Simulation summary

RbVOBr4 (space group C2), neutral interstitial hydrogen, 28-atom supercell | HISS (remark: doubtful: differences from other cells or methods may come from unequal k-meshes, smearings or other settings) | highest spin magnetic moment among all atomic sites 0.867 μB
CoSb2O6 (cobalt antimonate) (space group P-31m) | WC (remark: not the ground state) | highest spin magnetic moment among all atomic sites 2.595 μB; vs measured: CoSb2O6 (P42/mnm): ordered moment = 3.3 μB (for Co, give or take 0.2, extrapolated to 0 K, by neutron diffraction)
MnGa2O4 (manganese gallate) (space group C2/m), (010)-oriented surface, film thickness 6.0 Å | HISS (remark: not the ground state) | highest spin magnetic moment among all atomic sites 4.399 μB
CoTeO3 (cobalt tellurite) (space group Pnma) | r2SCAN+rVV10 (remark: not the ground state) | highest spin magnetic moment among all atomic sites 2.631 μB
BaAl2S4 (barium thioaluminate) (space group P4/nbm), neutral aluminum interstitial, 28-atom supercell | PBEsol (remark: doubtful: two programs disagree under PBEsol) | highest spin magnetic moment among all atomic sites 0.356 μB
ScNi5 (space group P6/mmm) | LDA (remark: doubtful: the smearing may have much effect on the result) | highest spin magnetic moment among all atomic sites 0.000 μB
CsVSSe2 (space group P-1), (010)-oriented surface, film thickness 13.1 Å | HSE12 | highest spin magnetic moment among all atomic sites 1.562 μB
Sr2UCu2S5 (space group C2/m), (010)-oriented surface, film thickness 7.8 Å | HSEsol | highest spin magnetic moment among all atomic sites 2.375 μB
inverse Heusler Fe2CoSi (space group F-43m), (110)-oriented surface, film thickness 7.8 Å | HSE06 | highest spin magnetic moment among all atomic sites 3.192 μB
CrCoP (space group Pnma) | HSE06 | highest spin magnetic moment among all atomic sites 3.046 μB
Sn2NiF6 (space group P-3), (10-10)-oriented surface, film thickness 15.2 Å | HSE03 | highest spin magnetic moment among all atomic sites 1.800 μB
Rb2MnF4 (space group C2/m) | PBEsol+U | highest spin magnetic moment among all atomic sites 4.616 μB
Fe5BrO8 (space group Pmm2), far configuration | rMS-RPBEl | highest spin magnetic moment among all atomic sites 3.976 μB
BaCoS2O8 (space group C2/m) | PBEsol+SOC | highest spin magnetic moment among all atomic sites 2.630 μB | maximum magnitude of the site-projected orbital moment 0.207 μB
monoclinic zirconium dioxide, vanadium-on-zirconium substitution, substituted fraction x = 1/8 | HLE16 (remark: doubtful: differences from other cells or methods may come from unequal k-meshes, smearings or other settings) | highest spin magnetic moment among all atomic sites 1.347 μB
Sn2ZrF8 (space group C2/m), bismuth-on-tin substitution, substituted fraction x = 1/6 | PBEsol (remark: doubtful: differences from other cells or methods may come from unequal k-meshes, smearings or other settings) | highest spin magnetic moment among all atomic sites 0.980 μB
Cs2RuCl6 (cesium hexachlororuthenate) (space group Fm-3m), (110)-oriented surface, film thickness 14.3 Å | PBEsol | highest spin magnetic moment among all atomic sites 1.346 μB
Co3C2Se2O10 (space group C2/m) | PBEsol (remark: doubtful: the moment doesn't fit the electron count, so bands are partly filled on this k-mesh) | highest spin magnetic moment among all atomic sites 2.422 μB
RbKNaSb (space group F-43m), neutral potassium vacancy, 32-atom supercell | EV93 | highest spin magnetic moment among all atomic sites 0.052 μB
KMnF2Cl2 (space group C2/m) | vdW-DF-C09 (remark: not the ground state) | highest spin magnetic moment among all atomic sites 3.594 μB
Ca3SiO (space group Imma), indium-on-calcium substitution (11-fold site), substituted fraction x = 1/18 | r2SCAN+D4 | highest spin magnetic moment among all atomic sites 0.109 μB
Co3Pd5Ni2 (space group P3m1) | HSE06 | highest spin magnetic moment among all atomic sites 2.317 μB
CaP2N4 (space group Cc), molybdenum-on-phosphorus substitution (site 2 of 2), substituted fraction x = 1/8 | HSE06 (remark: doubtful: two programs disagree under PBEsol) | highest spin magnetic moment among all atomic sites 0.484 μB
Ba3HfTiMnO9 (space group P3m1) | DD-r2SCANH | highest spin magnetic moment among all atomic sites 2.900 μB